- ZrRuCoGa in F-43m: PBEsol mass density 9.354 g/cm3, mean NN distance 2.645 Å, unit-cell parameter a 6.108 Å, average distance from the Ga site to its 8 nearest neighbors 2.645 Å
- MgCdGe2P3As in P1: r²SCAN mass density 4.085 g/cm3, mean NN distance 2.399 Å, unit-cell parameter a 5.785 Å, unit-cell parameter b 5.831 Å, cell parameter along the c axis 6.778 Å, average distance from the Mg site to its 4 nearest neighbors 2.549 Å
- Hf8SiC3 in R-3m: r²SCAN mass density 11.58 g/cm3, mean NN distance 2.289 Å, unit-cell parameter a 6.609 Å, cell parameter along the c axis 16.96 Å, average distance from the Hf site to its first coordination shell 2.276 Å
- NiCrF5 in C2/c: HSE06 mass density 3.910 g/cm3, mean NN distance 1.903 Å, unit-cell parameter a 8.431 Å, unit-cell parameter b 6.288 Å, cell parameter along the c axis 7.330 Å, lattice angle β of the conventional cell 115.9 deg
- Ba2IrCuIn4 in Amm2: r²SCAN mass density 7.676 g/cm3, mean NN distance 2.877 Å, unit-cell parameter a 7.929 Å, unit-cell parameter b 4.493 Å, cell parameter along the c axis 12.02 Å, average distance from the In site to its 6 nearest neighbors 2.932 Å
- Pd3PtCu4 in P4/mmm, P4/mmm order with 33% unlike pairs: r²SCAN mass density 12.03 g/cm3, mean NN distance 2.582 Å
- Sc5Ag4Si in P4/mmm: r²SCAN mass density 5.817 g/cm3, mean NN distance 2.925 Å, unit-cell parameter a 3.409 Å, cell parameter along the c axis 16.81 Å, average distance from the Si site to its 8 nearest neighbors 2.869 Å
- B20 rhodium monogermanide: r²SCAN mass density 9.864 g/cm3, mean NN distance 2.412 Å, unit-cell parameter a 4.908 Å, shortest interatomic distance involving Rh 2.412 Å; vs observed: a = 4.862 Å; RhGe (Pnma): density 9.7 g/cm³ (calculated from X-ray cell)
- ordered AlSb0.875As0.125 in Fmm2: r²SCAN mass density 4.143 g/cm3, mean NN distance 2.611 Å, unit-cell parameter a 8.656 Å, unit-cell parameter b 17.31 Å, cell parameter along the c axis 12.23 Å, average distance from the Sb site to its 4 nearest neighbors 2.672 Å
- Co5Pt6 in Immm: r²SCAN mass density 15.72 g/cm3, mean NN distance 2.584 Å, unit-cell parameter a 3.801 Å, unit-cell parameter b 7.048 Å, cell parameter along the c axis 11.55 Å, average distance from the Pt site to its first coordination shell 2.793 Å
- FePd4Ni4 in I4/mmm: PBEsol mass density 10.55 g/cm3, mean NN distance 2.541 Å, unit-cell parameter a 7.884 Å, cell parameter along the c axis 3.626 Å, average distance from the Pd site to its 12 nearest neighbors 2.620 Å
- IrNiFe2Ag3 in Cm: r²SCAN mass density 11.09 g/cm3, mean NN distance 2.558 Å, unit-cell parameter a 11.69 Å, unit-cell parameter b 2.799 Å, cell parameter along the c axis 6.788 Å, lattice angle β of the conventional cell 112.2 deg
- In3GaAl2As6 in C222: r²SCAN mass density 4.980 g/cm3, mean NN distance 2.514 Å, unit-cell parameter a 5.876 Å, unit-cell parameter b 17.63 Å, cell parameter along the c axis 5.908 Å, average distance from the As site to its 4 nearest neighbors 2.551 Å
- Ru5Mn3 in I4/mmm: PBEsol (remark: not the ground state) mass density 11.15 g/cm3, mean NN distance 2.558 Å, unit-cell parameter a 3.696 Å, cell parameter along the c axis 14.61 Å, average distance from the Ru site to its 8 nearest neighbors 2.592 Å
- MnFe5In4 in P4/mmm: PBEsol mass density 9.072 g/cm3, mean NN distance 2.605 Å, unit-cell parameter a 3.053 Å, cell parameter along the c axis 15.58 Å, average distance from the In site to its 8 nearest neighbors 2.724 Å
- Pd3Pt3Al8 in P2/m: r²SCAN mass density 8.149 g/cm3, mean NN distance 2.498 Å, unit-cell parameter a 5.959 Å, unit-cell parameter b 4.043 Å, cell parameter along the c axis 9.799 Å, lattice angle β of the conventional cell 104.8 deg